| compound | space group | theory | vibrationally corrected r²SCAN volume at 300 K [Å3/atom] | lab value |
|---|---|---|---|---|
| LiCu2Ge | Fm-3m | r2SCAN, at 300 K with vibrations | 12.71 | volume 12.78 Å³/atom (diffraction) |